Relaxed structures from a DFT study of Ag on Al's site in AlN (P63mc)

They can include metastable forms, forms that only their symmetry keeps from distorting, and reference structures, such as a clean host or a free molecule. Many lattices were held, and may come from another functional.

A supercell with the defect (1 Ag, 35 Al and 36 N atoms, charge +1, net moment 3 μB), relaxed in r2SCAN:
72
Lattice="9.3154 0 0 4.6577 8.0673 0 0 0 9.952" pbc="T T T"
Al 3.146 1.814 0.03
Al 6.167 1.814 0.029
Ag 9.315 1.793 0.006
Al 4.657 4.482 0.009
Al 7.723 4.508 0.03
Al 10.906 4.508 0.029
Al 6.213 7.124 0.029
Al 12.417 7.124 0.03
Al 9.315 7.171 0.009
N 3.104 1.794 1.914
N 6.209 1.793 1.914
N 4.657 4.482 1.903
N 7.761 4.482 1.914
N 10.868 4.482 1.914
N 6.209 7.171 1.914
N 9.315 7.171 1.904
N 12.42 7.171 1.914
N 9.314 1.793 2.136
Al 1.592 0.873 2.542
Al 4.657 0.891 2.503
Al 7.721 0.873 2.542
Al 3.108 3.588 2.507
Al 6.205 3.588 2.507
Al 9.314 3.633 2.542
Al 4.657 6.27 2.507
Al 7.767 6.278 2.503
Al 10.862 6.278 2.503
N 1.561 0.891 4.428
N 4.657 0.894 4.392
N 7.752 0.891 4.428
N 3.108 3.588 4.395
N 6.206 3.588 4.395
N 9.315 3.597 4.428
N 4.657 6.271 4.395
N 7.765 6.276 4.392
N 10.865 6.276 4.392
Al 3.119 1.801 4.984
Al 6.195 1.801 4.984
Al 9.315 1.793 4.978
Al 4.657 4.482 4.991
Al 7.748 4.491 4.984
Al 10.881 4.491 4.984
Al 6.21 7.155 4.984
Al 9.315 7.171 4.988
Al 12.419 7.155 4.984
N 3.116 1.802 6.872
N 6.198 1.802 6.872
N 9.315 1.793 6.901
N 4.657 4.482 6.888
N 7.749 4.488 6.872
N 10.88 4.488 6.872
N 6.208 7.157 6.872
N 9.315 7.171 6.887
N 12.421 7.157 6.872
Al 1.572 0.885 7.403
Al 7.742 0.885 7.403
Al 9.315 3.609 7.403
Al 4.657 0.897 7.467
Al 3.107 3.587 7.468
Al 6.207 3.587 7.468
Al 4.657 6.272 7.468
Al 7.762 6.275 7.467
Al 10.867 6.275 7.467
N 1.737 0.79 9.29
N 7.577 0.79 9.29
N 9.314 3.8 9.29
N 4.657 0.895 9.368
N 3.105 3.586 9.373
N 6.208 3.586 9.373
N 4.657 6.274 9.373
N 7.764 6.276 9.368
N 10.866 6.276 9.368

A supercell with the defect (1 Ag, 95 Al and 96 N atoms, charge +1, net moment 3 μB), relaxed in r2SCAN:
192
Lattice="12.4205 0 0 6.2102 10.7565 0 0 0 14.928" pbc="T T T"
Al 3.162 1.815 0.027
Al 6.209 1.8 0.011
Al 9.257 1.813 0.027
Al 4.667 4.488 0.008
Al 7.755 4.487 0.008
Al 10.824 4.522 0.025
Al 14.02 4.52 0.027
Al 6.211 7.162 0.008
Al 9.312 7.169 0.009
Al 12.419 7.175 0.007
Al 15.53 7.167 0.011
Al 7.776 9.802 0.025
Al 17.066 9.8 0.026
Al 10.871 9.856 0.007
Al 13.968 9.857 0.007
N 3.108 1.794 1.913
N 6.21 1.794 1.907
N 9.311 1.793 1.913
N 4.656 4.481 1.906
N 7.764 4.481 1.906
N 10.866 4.483 1.912
N 13.975 4.483 1.913
N 6.21 7.173 1.906
N 9.314 7.17 1.906
N 12.42 7.169 1.906
N 15.527 7.169 1.907
N 7.763 9.857 1.912
N 10.866 9.861 1.906
N 13.974 9.86 1.906
N 17.077 9.856 1.913
N 12.42 1.792 2.128
Al 1.595 0.872 2.54
Al 4.666 0.893 2.505
Al 7.754 0.893 2.505
Al 10.826 0.872 2.541
Al 3.11 3.588 2.512
Al 6.211 3.587 2.5
Al 9.312 3.588 2.511
Al 12.421 3.634 2.54
Al 4.659 6.274 2.5
Al 7.762 6.274 2.5
Al 10.866 6.283 2.504
Al 13.974 6.283 2.505
Al 6.211 8.96 2.511
Al 9.322 8.958 2.504
Al 12.42 8.964 2.497
Al 15.519 8.958 2.505
N 1.562 0.891 4.424
N 4.659 0.897 4.398
N 7.762 0.897 4.398
N 10.859 0.891 4.424
N 3.105 3.586 4.404
N 6.211 3.586 4.395
N 9.316 3.586 4.404
N 12.421 3.597 4.424
N 4.658 6.275 4.395
N 7.763 6.275 4.395
N 10.868 6.276 4.398
N 13.974 6.276 4.398
N 6.211 8.965 4.403
N 9.316 8.963 4.398
N 12.421 8.964 4.393
N 15.526 8.963 4.398
Al 3.114 1.795 5.002
Al 6.21 1.795 4.989
Al 9.306 1.795 5.002
Al 12.42 1.793 4.994
Al 4.661 4.484 4.989
Al 7.76 4.484 4.989
Al 10.861 4.489 5.002
Al 13.98 4.489 5.002
Al 6.21 7.167 4.989
Al 9.314 7.17 4.989
Al 12.42 7.173 4.988
Al 15.527 7.17 4.989
Al 7.765 9.851 5.002
Al 10.87 9.859 4.988
Al 13.971 9.859 4.988
Al 17.076 9.85 5.002
N 3.107 1.793 6.894
N 6.21 1.794 6.884
N 9.313 1.793 6.894
N 12.42 1.792 6.892
N 4.659 4.483 6.883
N 7.761 4.483 6.883
N 10.866 4.483 6.894
N 13.974 4.483 6.894
N 6.21 7.169 6.883
N 9.314 7.17 6.883
N 12.42 7.172 6.883
N 15.526 7.17 6.884
N 7.763 9.858 6.894
N 10.868 9.859 6.883
N 13.971 9.859 6.883
N 17.077 9.858 6.894
Al 1.554 0.896 7.476
Al 4.662 0.894 7.473
Al 7.759 0.894 7.473
Al 10.867 0.896 7.476
Al 3.11 3.588 7.473
Al 6.21 3.586 7.474
Al 9.311 3.588 7.473
Al 12.42 3.587 7.476
Al 4.658 6.275 7.474
Al 7.762 6.275 7.474
Al 10.868 6.279 7.473
Al 13.973 6.279 7.473
Al 6.21 8.958 7.473
Al 9.32 8.961 7.473
Al 12.42 8.964 7.474
Al 15.521 8.961 7.473
N 1.554 0.897 9.379
N 4.662 0.894 9.369
N 7.759 0.894 9.369
N 10.867 0.896 9.379
N 3.111 3.589 9.366
N 6.211 3.586 9.371
N 9.311 3.589 9.367
N 12.421 3.586 9.379
N 4.658 6.275 9.371
N 7.763 6.275 9.371
N 10.869 6.28 9.369
N 13.973 6.28 9.369
N 6.211 8.959 9.367
N 9.32 8.962 9.369
N 12.421 8.964 9.372
N 15.522 8.962 9.369
Al 3.115 1.797 9.942
Al 9.305 1.797 9.942
Al 12.42 1.793 9.947
Al 10.86 4.488 9.943
Al 13.982 4.488 9.943
Al 7.764 9.85 9.943
Al 17.077 9.849 9.943
Al 6.21 1.794 9.956
Al 4.661 4.484 9.958
Al 7.76 4.484 9.958
Al 6.21 7.168 9.958
Al 9.315 7.171 9.957
Al 12.42 7.173 9.958
Al 15.526 7.17 9.956
Al 10.869 9.859 9.958
Al 13.971 9.859 9.957
N 3.117 1.8 11.839
N 9.302 1.8 11.839
N 10.855 4.488 11.84
N 13.985 4.488 11.839
N 7.762 9.846 11.84
N 17.078 9.845 11.839
N 6.209 1.795 11.855
N 12.419 1.791 11.878
N 4.66 4.483 11.859
N 7.761 4.483 11.859
N 6.21 7.169 11.859
N 9.313 7.17 11.855
N 12.42 7.17 11.859
N 15.527 7.169 11.855
N 10.867 9.86 11.859
N 13.973 9.86 11.858
Al 1.577 0.883 12.377
Al 4.663 0.896 12.437
Al 7.757 0.896 12.437
Al 10.842 0.882 12.377
Al 3.11 3.588 12.436
Al 6.21 3.586 12.442
Al 9.311 3.588 12.436
Al 12.421 3.612 12.377
Al 4.658 6.275 12.443
Al 7.763 6.275 12.443
Al 10.865 6.279 12.439
Al 13.975 6.279 12.437
Al 6.21 8.959 12.436
Al 9.318 8.959 12.439
Al 12.42 8.963 12.445
Al 15.523 8.959 12.437
N 1.748 0.788 14.266
N 10.67 0.783 14.265
N 4.675 0.894 14.34
N 7.744 0.893 14.34
N 3.11 3.589 14.344
N 6.211 3.587 14.346
N 9.314 3.587 14.344
N 12.423 3.808 14.266
N 4.659 6.276 14.346
N 7.763 6.275 14.346
N 10.861 6.29 14.341
N 13.979 6.29 14.341
N 15.514 8.949 14.341
N 6.211 8.962 14.344
N 9.325 8.95 14.341
N 12.42 8.963 14.345
Ag 12.416 1.789 14.922

A supercell with the defect (1 Ag, 35 Al and 36 N atoms, charge +1, net moment 3 μB), relaxed in HSE06 with r2SCAN's correction to the forces for the k-mesh:
72
Lattice="9.3133 0 0 4.6567 8.0656 0 0 0 9.9491" pbc="T T T"
Al 3.149 1.815 0.03
Al 6.165 1.814 0.029
Ag 9.315 1.793 0
Al 4.657 4.481 0.008
Al 7.719 4.509 0.03
Al 10.907 4.509 0.03
Al 6.212 7.12 0.029
Al 12.415 7.12 0.029
Al 9.314 7.17 0.007
N 3.102 1.791 1.913
N 6.205 1.791 1.913
N 4.654 4.479 1.901
N 7.757 4.479 1.913
N 10.864 4.479 1.913
N 6.206 7.166 1.913
N 9.311 7.167 1.902
N 12.416 7.166 1.913
N 9.31 1.79 2.127
Al 1.593 0.872 2.54
Al 4.656 0.89 2.502
Al 7.719 0.872 2.54
Al 3.109 3.587 2.506
Al 6.204 3.587 2.506
Al 9.313 3.633 2.54
Al 4.656 6.268 2.505
Al 7.766 6.276 2.502
Al 10.86 6.276 2.502
N 1.564 0.893 4.425
N 4.659 0.895 4.39
N 7.754 0.893 4.425
N 3.11 3.589 4.392
N 6.208 3.589 4.392
N 9.316 3.597 4.425
N 4.659 6.271 4.392
N 7.766 6.277 4.39
N 10.865 6.277 4.39
Al 3.119 1.8 4.981
Al 6.195 1.8 4.981
Al 9.313 1.792 4.975
Al 4.657 4.481 4.988
Al 7.747 4.49 4.981
Al 10.88 4.49 4.981
Al 6.209 7.153 4.981
Al 9.313 7.17 4.986
Al 12.417 7.154 4.981
N 3.113 1.799 6.869
N 6.195 1.799 6.869
N 9.311 1.79 6.898
N 4.654 4.479 6.886
N 7.745 4.484 6.868
N 10.876 4.484 6.869
N 6.204 7.153 6.869
N 9.311 7.167 6.885
N 12.417 7.153 6.869
Al 1.573 0.884 7.395
Al 7.74 0.884 7.397
Al 9.313 3.608 7.395
Al 4.656 0.896 7.464
Al 3.107 3.586 7.463
Al 6.206 3.586 7.463
Al 4.656 6.27 7.464
Al 7.76 6.273 7.463
Al 10.866 6.273 7.463
N 1.742 0.791 9.286
N 7.578 0.791 9.288
N 9.316 3.803 9.286
N 4.659 0.896 9.364
N 3.108 3.588 9.37
N 6.21 3.587 9.37
N 4.659 6.274 9.37
N 7.765 6.276 9.364
N 10.867 6.276 9.364

A supercell with the defect (1 Ag, 35 Al and 36 N atoms, charge +1, net moment 3 μB), relaxed in PBEsol with r2SCAN's correction to the forces for the k-mesh:
72
Lattice="9.3391 0 0 4.6695 8.0879 0 0 0 9.9644" pbc="T T T"
Al 3.15 1.819 0.027
Al 6.19 1.819 0.027
Ag 9.339 1.798 0.005
Al 4.67 4.494 0.008
Al 7.746 4.515 0.027
Al 10.932 4.515 0.027
Al 6.227 7.147 0.027
Al 12.452 7.147 0.027
Al 9.339 7.19 0.008
N 3.112 1.796 1.917
N 6.222 1.796 1.917
N 4.667 4.491 1.907
N 7.778 4.491 1.917
N 10.894 4.491 1.917
N 6.223 7.185 1.917
N 9.336 7.187 1.907
N 12.45 7.185 1.917
N 9.336 1.795 2.124
Al 1.595 0.876 2.537
Al 4.669 0.893 2.504
Al 7.743 0.876 2.537
Al 3.117 3.597 2.507
Al 6.221 3.597 2.507
Al 9.339 3.64 2.537
Al 4.669 6.285 2.507
Al 7.787 6.293 2.504
Al 10.891 6.293 2.504
N 1.569 0.896 4.43
N 4.672 0.898 4.398
N 7.776 0.896 4.43
N 3.119 3.599 4.401
N 6.225 3.599 4.401
N 9.342 3.608 4.43
N 4.672 6.289 4.401
N 7.788 6.295 4.398
N 10.896 6.295 4.398
Al 3.127 1.805 4.988
Al 6.213 1.805 4.988
Al 9.339 1.798 4.977
Al 4.67 4.494 4.995
Al 7.77 4.502 4.988
Al 10.909 4.502 4.988
Al 6.227 7.174 4.988
Al 9.339 7.19 4.993
Al 12.452 7.174 4.988
N 3.121 1.803 6.882
N 6.212 1.803 6.882
N 9.336 1.795 6.899
N 4.667 4.491 6.896
N 7.767 4.496 6.882
N 10.905 4.496 6.882
N 6.221 7.173 6.882
N 9.336 7.187 6.896
N 12.451 7.173 6.882
Al 1.573 0.889 7.415
Al 7.766 0.889 7.415
Al 9.339 3.613 7.415
Al 4.669 0.898 7.475
Al 3.116 3.596 7.476
Al 6.223 3.596 7.476
Al 4.669 6.287 7.476
Al 7.783 6.291 7.475
Al 10.895 6.291 7.475
N 1.726 0.805 9.307
N 7.619 0.805 9.307
N 9.342 3.79 9.307
N 4.672 0.899 9.379
N 3.118 3.598 9.384
N 6.227 3.598 9.384
N 4.672 6.291 9.384
N 7.787 6.294 9.379
N 10.897 6.294 9.379
